At the HSE06 level, the (001) facet of monoclinic CuP2 (space group P21/c) (13.7 Å thick film) (remark: doubtful: the step to a band edge, which was taken from another method's bands, may not hold here) shows a theoretical smallest direct gap of 0.750 eV.

According to PBE+D3(BJ), a sheet of W2S3Se (space group P21/m) (1 layer) (remark: doubtful) has an ionization potential of 5.3 eV.

According to PBE+D3(BJ), trigonal ZrS2 (space group P-3m1) (ε_biaxial = -4.5%, strain plane (0001)) has a lattice constant a of 3.470 Å and a lattice constant c of 5.781 Å. Experiment gives unstrained ZrS2 (octahedral coordination, P-3m1) a = 3.662, c = 5.813 Å.

According to GGA-PBE, a Va_Ga⁰ center in hexagonal Ga2InAu2 (space group P63/mmc) (30-atom cell, μ_i = μ_i(pure element)) has a defect formation energy of 0.9 eV.

According to GGA-PBE, a Cl_Li⁰ center in tetragonal CdLi4Na2Cl8 (space group I4/mmm) (cell size N_atoms = 30) (remark: doubtful: the cell, or its vacuum, may be too small for this result) has a theoretical widest gap near the Fermi level of 1.432 eV and a theoretical gap between filled and empty levels of 1.432 eV.

According to GGA-PBEsol, trigonal ordered Mg0.5Zn0.5Se (space group P3m1) (remark: without LO-TO splitting) has a top optical phonon of 292 cm⁻¹.

According to r2SCAN+SOC, an Ag_Zn center in tetragonal Al4ZnNi (space group I422) (site fraction 1/4) has a density of states within about 0.4 eV of the Fermi level of 0.365 states/eV per atom.

At the GGA-PBEsol level, kotulskite (PdTe) (space group P63/mmc) shows a volume of 21 Å³ per atom. Experimentally, it has a volume of 21.17 Å³/atom (diffraction).

According to LDA, the (110) surface of TaNbC2 (space group P4/mmm) (6.6 Å film) has a mean distance to the nearest neighbour of 2.133 Å, a distance between the film's outermost nuclei of 4.569 Å and a shortest distance between two atoms of 2.056 Å.

At the GGA-PBEsol level, rhombohedral InScO3 (space group R32) (remark: doubtful: it includes the strain energy of another functional's geometry) shows an energy of formation of -2.6 eV per atom.

At the HSE06@PBE level, orthorhombic ordered Mg0.8Zn0.2O (space group Immm) shows a theoretical smallest direct gap of 5.469 eV.

According to r²SCAN, a Ga_Al⁰ center in orthorhombic AlGa2As3 (space group Imm2) (30-atom cell, μ_i = μ_i(pure element)) (remark: doubtful: it includes the strain energy of another functional's geometry) has a defect formation energy of 0.3 eV.

At the PET-OMat-S (machine-learned potential) level, orthorhombic GaPt2Sb (space group Pmn21) shows a shear modulus (Hill average) of 39.37 GPa and a Young's modulus (Hill average) of 106.9 GPa.

At the GGA-PBE level, the (11-20) facet of rhombohedral AlScO3 (space group R3c) (5.1 Å thick film) shows an electron affinity of 2.7 eV.

According to r²SCAN, a Va_Sn⁰ center in cubic SnFe3 (space group Fm-3m) (in the tin-rich limit, using a cell of 32 atoms) (remark: doubtful: it includes the strain energy of another functional's geometry) has a defect formation energy of -1.4 eV.

According to GGA-PBEsol, the (010) surface of InGa3As4 (space group Cm) (10.2 Å film) has an ionization potential of 5.1 eV.